Simulation summary

formula & space group & system & experimental value & functional & remark & E$_{form}$ [eV/atom] \\
\hline
ordered Rb$_2$Se$_{0.25}$S$_{0.75}$ & Pm$\bar{3}$m & - & - & DFT (PBE) & - & -1.0 \\
Co$_3$AlFe$_2$ & P$\bar{3}$m1 & - & - & DFT (PBE) & doubtful: it includes the strain energy of another functional's geometry & -0.2 \\
Zr$_2$TaTiSi$_8$ & Cm & - & - & MACE-MPA-0 (machine-learned potential) & - & -0.5 \\
chromous iodide (CrI$_2$) & Cmc2$_1$ & free-standing 2D crystal, layer count 1 & - & PET-OMat-S+D3(BJ) (machine-learned potential) & - & -0.5 \\
In5Ga3Al2Sb10 & Pm & - & - & r2SCAN+D3(BJ) & doubtful: it includes the strain energy of another functional's geometry & -0.2 \\
strontium nitride fluoride (Sr$_2$NF) & R$\bar{3}$m & - & - & DFT (PBE) & - & -1.9 \\
Hf4AgCu & C2/m & - & - & DFT-LDA & doubtful: it includes the strain energy of another functional's geometry & -0.1 \\
CaF2-type cobalt disilicide & - & - & formation enthalpy = -24.6 kcal/mol (298 K) & PET-OMat-S (machine-learned potential) & - & -0.4 \\
Ag$_3$In & P$\bar{3}$m1 & - & - & DFT (PBEsol) & - & 0.0 \\
HfTiV2O8 & Immm & - & - & DFT (PBEsol) & - & -2.9 \\
NbMoSe$_4$ & Cm & - & - & PBE+D3(BJ) & - & -0.8 \\
galena (PbS) & Fm-3m & - & formation enthalpy = -100.4 kJ/mol (298 K) & SCAN & doubtful: it includes the strain energy of another functional's geometry & -0.6 \\
ordered CaAs$_{0.5}$P$_{2.5}$ & Cm & - & - & DFT (PBEsol) & - & -0.6 \\
NbWO$_4$ & Cmmm & - & - & DFT (PBEsol) & - & -2.3 \\
rock-salt ZrN & Fm-3m & - & formation enthalpy = -355.28 kJ/mol (298 K) & revPBE & doubtful: it includes the strain energy of another functional's geometry & -1.6 \\
Mo3Te5Se & - & sheet & - & PET-OMat-S (machine-learned potential) & - & -0.3 \\
AlB2-type TaB2 & P6/mmm & - & formation enthalpy = -50.2 kcal/mol & DFT (PBEsol) & - & -0.7 \\
SnGeSb$_2$Te$_5$ & Cm & - & - & MACE-MPA-0 (machine-learned potential) & - & -0.1 \\
TaSiAs & P4/nmm & - & - & DFT (PBEsol) & - & -0.6 \\
zirconium(IV) telluride (ZrTe$_2$) & P$\bar{3}$m1 & - & formation enthalpy = -294.1 kJ/mol (powder, 298.15 K, fluorine combustion calorimetry) & PET-MAD-S 1.6 (machine-learned potential) & doubtful: it includes the strain energy of another functional's geometry & -1.0 \\
ordered GaP$_{0.25}$As$_{0.25}$Sb$_{0.5}$ & Cm & - & - & PET-OMat-S (machine-learned potential) & - & -0.2 \\
MgPdPt2N3F3 & Pm & - & - & r2SCAN meta-GGA & doubtful: it includes the strain energy of another functional's geometry & -0.6 \\
iron hemiboride (Fe$_2$B) & I4/mcm & - & formation enthalpy = -17 kcal/mol (298 K) & PET-OMat-S (machine-learned potential) & - & -0.3 \\
ordered Ga$_{0.8}$Al$_{0.2}$As & Cm & - & - & DFT (PBEsol) & doubtful: it includes the strain energy of another functional's geometry & -0.3 \\
erbium orthotantalate (ErTaO$_4$) & I$\bar{4}$m2 & - & - & SevenNet-l3i5 (machine-learned potential) & - & -3.2 \\
RhCoAl$_2$ & P4/mmm & - & - & DFT (PBE) & - & -0.8 \\
ordered HgTe$_{0.75}$Se$_{0.25}$ & P$\bar{4}$3m & - & - & DFT (PBEsol) & - & -0.2 \\
ordered Hf$_{0.25}$Ti$_{0.75}$O$_2$ & I$\bar{4}$2m & - & - & MS2 & doubtful: it includes the strain energy of another functional's geometry & -3.3 \\
ordered Sn$_{0.5}$Ge$_{0.5}$S$_{0.5}$Te$_{0.5}$ & R3m & - & - & r2SCAN meta-GGA & - & -0.2 \\
alpha-GeSe & Pnma & - & formation enthalpy = -50.3 kJ/mol (298.15 K) & PET-OMat-S (machine-learned potential) & doubtful: it includes the strain energy of another functional's geometry & -0.2 \\
ordered HfSe$_{0.25}$S$_{1.75}$ & P3m1 & - & - & LAK & doubtful: it includes the strain energy of another functional's geometry & -1.8 \\
Ge$_2$Si & C2/c & - & - & PET-MAD-S 1.6 (machine-learned potential) & - & 0.0 \\